Calculated properties

According to MACE-MPA-0 (machine-learned potential), InTiF4 (P-43m) (remark: without LO-TO splitting) has a highest-frequency Γ mode without LO–TO splitting of 534 cm^-1. At the SevenNet-l3i5 (machine-learned potential) level, PbCaSn$_2$O$_6$ (P4/mmm) (remark: without LO-TO splitting) shows a highest-frequency Γ mode without LO–TO splitting of 746 cm^-1. According to MACE-MPA-0+D3(BJ) (machine-learned potential), SnSi$_5$C$_6$ (P3m1) (remark: without LO-TO splitting) has a highest-frequency Γ mode without LO–TO splitting of 863 cm^-1. At the PBE level, Al2AsSb (R3m) (+4.5% shear strain between [1-100] and [0001]) (remark: without LO-TO splitting) shows a highest-frequency Γ mode without LO–TO splitting of 346 cm^-1. According to PET-OMAD-S (machine-learned potential), Hf$_3$VC$_2$N$_2$ (R3m) (remark: without LO-TO splitting) has a highest-frequency Γ mode without LO–TO splitting of 663 cm^-1. At the PET-OMAD-S (machine-learned potential) level, ordered Si$_{0.125}$Ge$_{0.875}$ (P$\bar{4}$3m) ((111) biaxial strain, ε = -1.6%) (remark: without LO-TO splitting) shows a highest-frequency Γ mode without LO–TO splitting of 384 cm^-1. At the PBE level, Hg$_2$Cd (I4/mmm) (remark: without LO-TO splitting) shows a highest-frequency Γ mode without LO–TO splitting of 60 cm^-1. According to GFN1-xTB (tight binding), AlB$_3$N$_3$P (P3m1) (remark: doubtful: it relaxed to a cell whose proportions differ from the given one's by over 8%; without LO-TO splitting) has a highest-frequency Γ mode without LO–TO splitting of 800 cm^-1. According to PBE, InBN$_2$ (P3m1) (remark: without LO-TO splitting) has a highest-frequency Γ mode without LO–TO splitting of 1121 cm^-1. At the PET-OMat-S (machine-learned potential) level, rhombohedral Sb (R$\bar{3}$m) ((0001) biaxial strain, ε = +1.2%) (remark: without LO-TO splitting) shows a highest-frequency Γ mode without LO–TO splitting of 147 cm^-1. When unstrained Sb (R-3m) is measured, the highest zone-centre phonon is 155.8 cm⁻¹ (single crystal, 7 K, femtosecond pump-probe reflectivity). At the PET-MAD-S 1.6 (machine-learned potential) level, Cu$_3$Zn$_2$ (R$\bar{3}$m) (remark: without LO-TO splitting) shows a highest-frequency Γ mode without LO–TO splitting of 237 cm^-1. At the r2SCAN level, L12 Co$_3$Pt (remark: without LO-TO splitting) shows a highest-frequency Γ mode without LO–TO splitting of 223 cm^-1.